First-principles data

Calculations on the potassium phosphide KP (P2$_{1}$2$_{1}$2$_{1}$) with r2SCAN yield a cell length a of 6.032 Å, a cell length b of 6.533 Å, a c-axis length of 11.33 Å, a density of 2.085 g/cc, a mean nearest-neighbor separation of 2.725 Å and a smallest interatomic separation of 2.246 Å. In experiments on it, a = 6.016, b = 6.5, c = 11.288 Å (diffraction, on the paper's own axes).